W<sub>2</sub>NbC<sub>2</sub>Si in #8 by GGA-PBEsol (remark: doubtful) => ρ(300 K) 113.8 μΩ·cm
V<sub>3</sub>Mo<sub>2</sub>Rh in #123 by GGA-PBEsol => ρ(300 K) 31.5 μΩ·cm
yuanjiangite (AuSn) by GGA-PBEsol => ρ(300 K) 10.8 μΩ·cm; vs experimental value: resistivity = 8 μΩ cm (298 K)
CaLaAg<sub>2</sub>As<sub>2</sub> in #164 by r²SCAN => ρ(300 K) 81.8 μΩ·cm
Hf<sub>2</sub>V<sub>2</sub>W<sub>3</sub> in #166, at the lattice parameters of Ti<sub>2</sub>V<sub>2</sub>W<sub>3</sub> by r²SCAN => ρ(300 K) 30.2 μΩ·cm
Ta<sub>3</sub>MoSi<sub>2</sub> in #42 by GGA-PBEsol => ρ(300 K) 49.9 μΩ·cm
Y3AuZn2 in P-3m1 by GGA-PBEsol => ρ(300 K) 58.3 μΩ·cm
TaNiP in #187 by r²SCAN (remark: doubtful) => ρ(300 K) 53.2 μΩ·cm
delafossite PdCoO<sub>2</sub>, at 10 GPa by GGA-PBEsol => ρ(300 K) 3.4 μΩ·cm; vs experimental value: PdCoO2 (delafossite, R-3m) at ambient pressure: resistivity = 2.6 μΩ cm (in the basal plane, 300 K, transport)
RuAl<sub>5</sub> in #140 by GGA-PBEsol => ρ(300 K) 42.0 μΩ·cm
Y2Hf2GeSi in P4mm, on the lattice of Y2Ti2GeSi by r²SCAN => ρ(300 K) 56.7 μΩ·cm
V<sub>4</sub>CN<sub>3</sub> in #25 by GGA-PBEsol => ρ(300 K) 26.5 μΩ·cm
LaRhNiGa<sub>2</sub> in #119, at the lattice parameters of SrRhNiGa<sub>2</sub> by r²SCAN => ρ(300 K) 42.9 μΩ·cm
Mo<sub>4</sub>AlPt<sub>3</sub> in #38 by GGA-PBEsol => ρ(300 K) 44.2 μΩ·cm
SrMgCd<sub>5</sub> in #119 by GGA-PBEsol => ρ(300 K) 12.5 μΩ·cm
Nb<sub>3</sub>Ir<sub>2</sub>NiZnAl<sub>2</sub> in #38 by r²SCAN => ρ(300 K) 119.8 μΩ·cm
TaSi<sub>2</sub>C<sub>3</sub> in #186 by GGA-PBEsol => ρ(300 K) 97.5 μΩ·cm
Ti<sub>2</sub>GeN in #194 by r²SCAN => ρ(300 K) 19.9 μΩ·cm
Ca3Si5 in P-62m by r²SCAN => ρ(300 K) 72.0 μΩ·cm
YCo<sub>2</sub>B<sub>2</sub> in #70 by r²SCAN => ρ(300 K) 35.3 μΩ·cm
MoB2 in Pmmn by GGA-PBEsol => ρ(300 K) 12.7 μΩ·cm; vs experimental value: MoB2 (phase not stated): resistivity = 45 μΩ cm (293 K)
InRh2Si in P4/mmm by r²SCAN => ρ(300 K) 12.4 μΩ·cm
TaPd in P4/mmm by r²SCAN => ρ(300 K) 14.2 μΩ·cm
ZrHfMo in P3m1 by GGA-PBEsol => ρ(300 K) 57.2 μΩ·cm
CoNi<sub>2</sub>InSb in #156 by GGA-PBEsol => ρ(300 K) 16.1 μΩ·cm
C40 niobium disilicide in #181 by r²SCAN => ρ(300 K) 31.5 μΩ·cm; vs experimental value: resistivity = 50 μΩ cm
SrRhSi<sub>3</sub> in #107 by r²SCAN => ρ(300 K) 29.5 μΩ·cm
Au<sub>3</sub>In in #194 by GGA-PBEsol => ρ(300 K) 11.6 μΩ·cm
ordered Sr<sub>0.5</sub>Ca<sub>0.5</sub>Si<sub>2</sub> in #119 by GGA-PBEsol => ρ(300 K) 27.1 μΩ·cm
V<sub>2</sub>AuCu in #123 by r²SCAN => ρ(300 K) 24.9 μΩ·cm
MnP-type tungsten phosphide in #62, ε_[100] = +1%, uniaxial by GGA-PBEsol => ρ(300 K) 35.2 μΩ·cm; vs experimental value: unstrained WP (orthorhombic MnP-type (B31), Pnma): resistivity = 40 μΩ cm (single crystal, 295 K, four-probe resistivity)
Ir<sub>7</sub>Al in #225 by GGA-PBEsol => ρ(300 K) 8.8 μΩ·cm